First-principles data

When SrLaYHfO6 (No. 4) is calculated with r²SCAN, the volume is 14.5 Å³ per atom. We ran r2SCAN+rVV10 on zinc-blende gallium bismuthide (spin-unpolarized) and found that its volume is 31.5 Å³ per atom. When β-Ti6Sn5 is calculated with r²SCAN, the volume is 19.3 Å³ per atom. When it is measured, the volume is 19.04 Å³/atom (diffraction). We ran r²SCAN on CuSiO (No. 21) and found that its volume is 13.9 Å³ per atom. We ran r²SCAN on Co6GeSi (P4/mmm) and found that its volume is 11.0 Å³ per atom. When NdZr3Ta2 (No. 11) is calculated with r²SCAN, the volume is 23.5 Å³ per atom. We ran r²SCAN on Ti9N (No. 65) and found that its volume is 15.8 Å³ per atom. When GeV2O7 (No. 14) is calculated with r2SCAN+rVV10, the volume is 9.8 Å³ per atom. We ran r²SCAN on Ca2Y2O5 (No. 11) and found that its volume is 14.0 Å³ per atom. We ran r2SCAN+rVV10 on ScCr3Te6 (No. 163) and found that its volume is 26.6 Å³ per atom. We ran r2SCAN+rVV10 on Sr2VO4F (P21/c) and found that its volume is 15.3 Å³ per atom. We ran r²SCAN on CoPd2Au6Cd9 (No. 12) and found that its volume is 18.1 Å³ per atom. When BaMo2O2(P2O7)2 (No. 14) is calculated with r2SCAN+U, the volume is 13.3 Å³ per atom. In the lab, it shows a volume of 13.17 Å³/atom (diffraction). When MgSn2Sb2 (No. 164) (spin-unpolarized) is calculated with r2SCAN+rVV10, the volume is 30.7 Å³ per atom. When CaMg2Be6Al3N9 (No. 173) is calculated with r²SCAN, the volume is 8.8 Å³ per atom. When Na2Ti7V2TcO22 (R-3) is calculated with r2SCAN+U, the volume is 10.7 Å³ per atom.